## Mg6 O7 Sn1 (#166)
MACE-MPA-0 (machine-learned potential) results
incompressibility: 140 GPa

## GeHf5N8 (Pm)
PET-OMAD-S+D3(BJ) (machine-learned potential) results
incompressibility: 143 GPa

## C1 N2 Nb1 Ta2 (#6)
MACE-MPA-0 (machine-learned potential) results
incompressibility: 271 GPa

## Ge2 Se3 Sn4 Te3 (#10)
PET-MAD-S 1.6 (machine-learned potential) results
incompressibility: 46 GPa

## Cs2SeBr6 (Fm-3m)
PET-OMAD-S (machine-learned potential) results
incompressibility: 9 GPa

## rock-salt BaSe
WC results
incompressibility: 40 GPa
experimental value: bulk modulus 43.4 GPa

## F1 H2 Sc1 (#123)
DFT (PBE) results
incompressibility: 56 GPa

## Ba2PbHfO6 (Fm-3m)
MACE-MPA-0 (machine-learned potential) results
incompressibility: 136 GPa